Calculated properties

With GGA-PBEsol, we obtain for AlSb (aluminum antimonide) (space group #136) a heat of formation of -0.05 eV per atom. When AlSb (F-43m) is measured, the formation enthalpy is -50.4 kJ/mol (298 K, tabulated standard enthalpy).
Calculations on MnFe3 (space group I4/mmm) with r²SCAN (remark: doubtful: it includes the strain energy of another functional's geometry) yield a heat of formation of 0.45 eV per atom.
Calculations on PdNi2P (space group Cmcm) with r²SCAN+rVV10 yield a heat of formation of -0.50 eV per atom.
With mBEEF, we obtain for DyAgPb (space group #186) (remark: doubtful: it includes the strain energy of another functional's geometry) a heat of formation of -0.59 eV per atom.